Calculated properties

4BS (Pb5SO8) by HSEsol+SOC → computed bandgap energy 3.11 eV
BeZnTe2 (Pm, No. 6) by PBEsol → computed bandgap energy 1.77 eV
YSc3In2N6 (Amm2, No. 38), -1.2% biaxial strain in the (001) plane by r2SCAN → computed bandgap energy 1.15 eV
BaCa2Zn11 (Immm), +3.38% shear strain between [001] and [100] by LDA → computed bandgap energy 0.00 eV
LuF3 (Pm-3m) by PBEsol → computed bandgap energy 6.10 eV
ZnSnAs2 (Ama2, No. 40) by r2SCAN → computed bandgap energy 0.00 eV [experimental value: ZnSnAs2 (sphalerite): band gap = 0.7 eV (298 K, approximate, high-temperature form)]
Hf3Cr2In3 (Immm), spins alternating (010) planes by HSE06 → computed bandgap energy 0.00 eV
NbCdI4 (C2/m, No. 12), on the lattice of VCdI4 by rev-vdW-DF2 (remark: doubtful: a missing or small moment may come from starting with too little spin, or none) → computed bandgap energy 0.00 eV
PtGa (R-3m, No. 166) by rev-vdW-DF2 → computed bandgap energy 0.00 eV [experimental value: PtGa (B20, P213): band gap = 0 eV (a metal, no gap)]
C2H12Ga2N2 (P21/c) by HSE06+D3 → computed bandgap energy 6.07 eV
TiTa2Mo (Immm, No. 71) by HSE06 → computed bandgap energy 0.00 eV
PtSn4 (Ccce, No. 68), +0.5% uniaxial strain along [100] by HSE12 → computed bandgap energy 0.00 eV [experimental value: unstrained PtSn4 (orthorhombic PtSn4 type, Ccce): band gap = 0 eV (metallic, no gap)]
Mo5Rh3Ni2 (Cm), at 10 GPa by HSE06 → computed bandgap energy 0.00 eV
Zn3InAlS6 (R3), on the lattice of Zn3InAlSe6 by LDA → computed bandgap energy 1.45 eV
Cu6Hf2TaAs6 (P-31m), -3% biaxial strain in the (11-20) plane by r2SCAN → computed bandgap energy 0.00 eV
VW (Cmmm) by HSE06 → computed bandgap energy 0.00 eV